formula	symmetry	system	method	remark	result	measured
In3N2Sb	I-4m2	-	DFT (PBEsol)	-	average volume per atom 21 Å³/atom	-
Ti3NbSi2C2	Pmmm	at 16 GPa	DFT (PBEsol)	-	density of states N(E) averaged over approximately EF ± 0.2 eV 0.406 states/eV per atom	-
RbO4Cl	F-43m	keeping the CsO4Cl lattice	hybrid DFT (HSE06)	-	calculated minimum direct band gap 6.701 eV	-
ZrAl	P4/mmm	-	SevenNet-l3i5 (machine-learned potential)	without LO-TO splitting	ω_max(Γ) 281 cm^-1	-
B2 cobalt aluminide	Pm-3m	-	LAK	doubtful	max. atomic spin moment ms 0.138 μB	-
TiTaNb2Co8	R3m	-3% (0001) biaxial strain	DFT (r2SCAN)	-	calculated bandgap 0.0 eV	-
TlI	-	sheet	DFT (PBEsol)	-	lowest zone-center optical phonon frequency (negative if imaginary) 19.65 cm^-1	-
ScGa2Al3N6	P3m1	-	DFT (PBEsol)	-	calculated bandgap 2.8 eV	-
Pb2SnTiO6	P4mm	-	DFT (PBE)	-	orientationally averaged effective hole mass (harmonic average) 0.702 m_e; Hill shear modulus 29.71 GPa; Young's modulus (Voigt–Reuss–Hill average) 78.17 GPa; stiffness matrix element C11 174.9 GPa; stiffness matrix element C12 92.12 GPa	-
hcp cobalt	-	(0001) plane strained biaxially by +3.6%, remaining dimensions unchanged	SevenNet-0 (machine-learned potential)	-	lowest zone-center optical phonon frequency (negative if imaginary) 121.6 cm^-1	-
MnFe2Ni9	P4/mmm	+3% (110) biaxial strain	DFT (PBEsol)	-	out-of-plane strain normal to (110) -1.683 %	-
Zn4GeSiO8	I-4	+1.5% uniaxial deformation along [100]	DFT (PBE)	-	average electron effective mass 0.30 m_e	-
Mo2S2SeTe	P3m1	-1.2% (0001) biaxial strain	hybrid DFT (HSE06)	-	calculated bandgap 0.7 eV	-
defect chalcopyrite cadmium thioaluminate	I-4	at 4 GPa	DFT (PBEsol)	-	static k value 8	-
HfZr3O8	P2	-	DFT (PBEsol)	-	density ρ 6.573 g cm⁻³; mean nearest-neighbour (NN) spacing 2.038 angstrom; unit cell dimension a 4.965 angstrom; lattice parameter b 5.681 angstrom; unit-cell parameter c 5.197 angstrom; angle β between the conventional lattice vectors a and c 90.40 deg	-
Ba2RuPbO6	P4/mmm	+1.2% uniaxial strain along [100]	DFT (PBE)	doubtful	density of states N(E) averaged over approximately EF ± 0.2 eV 0.174 states/eV per atom; spin polarization ratio near the Fermi energy -27.67 %	-
SbBP2	P3m1	-	PET-MAD-S 1.6 (machine-learned potential)	-	lowest zone-center optical phonon frequency (negative if imaginary) 71.06 cm^-1	-
pyrite-type platinum diantimonide	Pa-3	-	PET-OMAD-S (machine-learned potential)	-	isotropic aggregate VP 4.029 km s⁻¹; vt (polycrystal) 2.179 km s⁻¹; Debye temperature from elastic constants 256.5 K	Debye temperature = 325 K (single crystal, 300 K, calorimetric, approximate, heat capacity)
zinc-blende aluminium phosphide	F-43m	-	DFT (PBE)	-	average volume per atom 21 Å³/atom	-
Al8PAs7	Pm	keeping the Ga8PAs7 lattice	DFT (PBEsol)	-	calculated minimum direct band gap 1.359 eV	-
Bi2Te3 (bismuth(III) telluride)	-	2D form	PBE+D3+SOC	doubtful: it includes the strain energy of another functional's geometry	formation energy from the elements -0.1 eV/atom	-
Pb2NbSnO6	Fm-3m	-	DFT (PBE)	-	density ρ 8.505 g cm⁻³; mean nearest-neighbour (NN) spacing 2.207 angstrom; unit cell dimension a 8.262 angstrom; mean Nb-site bond distance (CN = 6) 2.016 angstrom	-
SnSSe	Cm	-	PBE+D3(BJ)	-	average volume per atom 24 Å³/atom	-
InMo3	Fm-3m	-	PET-MAD-S 1.6 (machine-learned potential)	-	bulk modulus 205 GPa	-
In3As2Sb	P3m1	-	PET-OMAD-S (machine-learned potential)	-	stiffness matrix element C44 18.63 GPa; Poisson's ratio (Voigt–Reuss–Hill average) 0.301; hardness (Vickers, empirical estimate) 3.269 GPa; isotropic aggregate VP 3.680 km s⁻¹; vt (polycrystal) 1.962 km s⁻¹; Debye temperature from elastic constants 209.3 K	-
Mg2CdZnO4	C2/m	+2% (100) biaxial strain	DFT (r2SCAN)	-	calculated minimum direct band gap 1.909 eV	-
Zr2TiPtSi4	Pm	-3% biaxial strain in the (001) plane	DFT (PBEsol)	-	E_strain 15.98 meV atom⁻¹; average of the two in-plane principal stresses (tension taken as positive) -5.688 GPa	-
PtAs2O6	P-31m	-	DFT (PBE)	doubtful: it includes the strain energy of another functional's geometry	formation energy from the elements -0.7 eV/atom	-
HfTi7Si8	Pmmm	-	PET-OMAD-S (machine-learned potential)	-	average volume per atom 15 Å³/atom	-
InGaBiI	P63mc	-	AM05	doubtful	density of states N(E) averaged over approximately EF ± 0.2 eV 0.086 states/eV per atom	-
NiAs-type MgTe	P63/mmc	+2% biaxial strain in the (10-10) plane	DFT (r2SCAN)	-	average electron effective mass 0.30 m_e	-
LaMnSi2	Cmcm	-3% (100) biaxial strain	SCAN	-	density of states N(E) averaged over approximately EF ± 0.2 eV 0.292 states/eV per atom; spin polarization ratio near the Fermi energy -18.40 %; max. atomic spin moment ms 2.145 μB	unstrained LaMnSi2 (Cmcm): ordered moment = 2.07 μB (for Mn, 2 K, neutron powder diffraction)